First-principles data

RbAuTe (space group P63/mmc) / r2SCAN / volume: 33.9 Å³/atom [experimental value: volume = 32.81 Å³/atom (diffraction)]